r²SCAN predicts that D4 AgSbTe₂ has a volume of 28.3 Å3/atom. As measured, AgSbTe2 (P4/mmm) has a volume of 27.91 Å³/atom (293 K, diffraction).

r²SCAN+SOC gives Ba2 Ga1 Sr1 (P4/mmm) a volume of 47.2 Å3/atom.

rev-vdW-DF2 gives Ba3 O4 Pb1 (P4mm) a volume of 19.7 Å3/atom.

r²SCAN+D3(BJ) gives Hf3 S4 Se4 Ti1 (Pm) a volume of 23.1 Å3/atom.

r²SCAN+D3(BJ) predicts that GaS (C2/m) has a volume of 21.5 Å3/atom. Experimentally, GaS (P63/mmc) has a volume of 21.57 Å³/atom (diffraction).

SevenNet-l3i5+D3(BJ) (machine-learned potential) gives Al1 Ga1 In6 Sb8 (Amm2) a volume of 33.4 Å3/atom.

r²SCAN gives AuCoS2 (R-3m) a volume of 16.8 Å3/atom.

PBEsol+D3 predicts that In4SiCS2 (I-42m) has a volume of 22.9 Å3/atom.

GGA-PBEsol predicts that TiMnO4 (P2/c) (remark: not the ground state) has a volume of 9.6 Å3/atom.

MACE-MPA-0 (machine-learned potential) predicts that As1 Ru1 Sb1 (P2₁/c) has a volume of 19.4 Å3/atom.

HSE03 gives Cd1 Hg1 Se2 Sn4 Te4 (C2) (remark: doubtful: it relaxed to a cell whose proportions differ from the given one's by over 8%) a volume of 30.8 Å3/atom.

CHGNet 0.3.0 (machine-learned potential) predicts that Fe2 In1 Ti1 (P4/mmm) has a volume of 14.6 Å3/atom.